Simulation summary

crystal	symmetry	case	method	remark	result	lab value
ordered HgS0.2Se0.8	R3m, No. 160	+1% [0001] uniaxial strain	PBE	-	energy relative to the unstrained cell 0.519 meV/atom; uniaxial stress, positive in tension 0.554 GPa	-
NaBaZrTaO6	F-43m, No. 216	-	LDA	doubtful	hole mass (harmonic mean over directions) 1.432 m_e	-
BaRu2Bi2	I4/mmm, No. 139	-	PBE	-	resistivity times mean free path, ρλ (along c) 30.92 10⁻¹⁶ Ω m²	-
ordered In0.5Ga0.25Al0.25N	Ama2, No. 40	-	B3LYP	-	calculated band gap 2.4 eV	-
ordered Sn0.5Si0.5C	P3m1, No. 156	P3m1 chemical order, 38% hetero-pairs	r²SCAN	-	hole mass (harmonic mean over directions) 0.511 m_e	-
GeGa2Te4	R-3m, No. 166	-1.5% [0001] uniaxial strain	PBE	-	density of states within about 0.2 eV of the Fermi level 0.415 states/eV per atom	-
ordered Ge0.75Si0.25	R-3m, No. 166	sheared by +1.5% between the [11-20] and [1-100] axes	PBE	-	energy relative to the unstrained cell 0.879 meV/atom; shear stress 0.820 GPa	-
SrCaTi2O6	Cmcm	-2.25% biaxial strain in the (010) plane	PET-MAD-S 1.6 (machine-learned potential)	-	volume 11 Å³ per atom	-
ordered Ge0.25Si0.75O2	C2/m, No. 12	+0.5% equibiaxial strain in (001)	rigid-ion Morse (force field)	-	energy relative to the unstrained cell 0.784 meV/atom; mean in-plane stress, positive in tension 2.923 GPa	-
CaZnO2	P-6m2	-	MACE-MPA-0 (machine-learned potential)	-	shear modulus (Hill average) 34.12 GPa; Young's modulus (Hill average) 91.87 GPa; elastic constant C11 136.4 GPa; elastic constant C12 103.2 GPa; elastic constant C13 62.46 GPa; elastic constant C33 168.4 GPa	-
CaCuSe2	P4/mmm, No. 123	-	r²SCAN	doubtful	density of states within about 0.2 eV of the Fermi level 0.270 states/eV per atom; mean Fermi velocity 7.491 10⁵ m/s	-
ordered SnS1.5Te0.5	R-3m, No. 166	-2% [11-20] uniaxial strain	PBEsol	-	lattice constant a 7.733 Å; lattice constant c 17.81 Å; density 5.050 g/cm³; mean distance to the nearest neighbour 2.632 Å; shortest distance from S to its first shell of neighbours 2.577 Å; longest distance from S to its first shell of neighbours 2.614 Å	-
C3Si	P-4m2	-2% biaxial strain in the (001) plane	GW (G0W0 from PBE)	-	calculated smallest direct gap 2.817 eV	-
SnAsF	F-43m, No. 216	-	PET-OMat-S (machine-learned potential)	-	volume 20 Å³ per atom	-
ordered Si0.5Sn0.5	R3m, No. 160	-	LDA	doubtful	density of states within about 0.2 eV of the Fermi level 0.098 states/eV per atom	-
AlBNSb	P-6m2, No. 187	-	PBE0	-	calculated smallest direct gap 0.732 eV	-
Cs2AgAlF6	Fm-3m, No. 225	-	PBEsol	-	volume 16 Å³ per atom	-
2H-WSSe	-	sheared by +3.6% between the [0001] and [11-20] axes	PBE+D3(BJ)	-	energy relative to the unstrained cell 1.662 meV/atom; shear stress 0.767 GPa	-
Ta2V3Si	P63/mmc, No. 194	+4.5% equibiaxial strain in (0001)	r²SCAN	-	density of states within about 0.4 eV of the Fermi level 0.967 states/eV per atom; mean in-plane stress, positive in tension 9.517 GPa	-
ordered In0.5Ga0.5Se	P3m1, No. 156	+1.5% [11-20] uniaxial strain	HSE06@PBE	-	calculated band gap 0.8 eV	-
cubic perovskite PbSnO3	-	-	PBEsol	-	volume 14 Å³ per atom	PbSnO3 (Fd-3m): volume = 15.39 Å³/atom (diffraction)
2H-SiC	P63mc, No. 186	initially wurtzite	PBE	-	energy relative to the P63mc structure 3.55 meV/atom	-
ordered CdSe0.5S0.5	P-4m2, No. 115	uniaxial [100] strain of +2%, laterally clamped	PBEsol	-	lowest optical phonon at the zone centre (negative if imaginary) 47.30 cm⁻¹	-
HfZrTi4N6	C2, No. 5	sheared by +3.38% between the [001] and [010] axes	PBEsol	-	calculated band gap 0.0 eV	-
Nb2CN	R-3m, No. 166	-	PBE	-	density of states within about 0.2 eV of the Fermi level 0.311 states/eV per atom; mean Fermi velocity 7.219 10⁵ m/s	-
RbK2Mn2F7	I4/mmm	+0.5% biaxial strain in the (001) plane	PBE	not the ground state	hole mass (harmonic mean over directions) 1.255 m_e; largest spin moment on one atom 4.148 μB; energy relative to the unstrained cell 0.208 meV/atom; mean in-plane stress, positive in tension 0.397 GPa	-
NaMnBi	P4/nmm, No. 129	-1.5% equibiaxial strain in (110)	PBE	-	hole mass (harmonic mean over directions) 0.299 m_e; largest spin moment on one atom 3.694 μB; energy relative to the unstrained cell 2.165 meV/atom; mean in-plane stress, positive in tension -0.851 GPa	unstrained NaMnBi (P4/nmm): ordered moment = 4.5 μB (for Mn, give or take 0.1, at 16 K, by neutron diffraction)
ordered Si0.5Ge0.5	P1, No. 1	-	LDA	-	calculated band gap 0.0 eV	Si0.5Ge0.5 (alloy, amorphous): optical gap = 1.43 eV (film, hydrogenated a-Si,Ge:H, about 50 at.% Ge, magnetron sputtered, Tauc plot)
double perovskite Cs2CuBiCl6	Fm-3m, No. 225	P = 2 GPa	GLLB-SC	-	mean electron mass 0.38 electron masses	-
Au2Mg	I4/mmm	-	r²SCAN	-	volume 18 Å³ per atom	-
Hf2GeO6	P-3m1	-	GW (G0W0 from PBE)	-	calculated smallest direct gap 3.539 eV	-
HfMoN2	P-6m2, No. 187	-	PBE	-	bulk modulus 289 GPa	-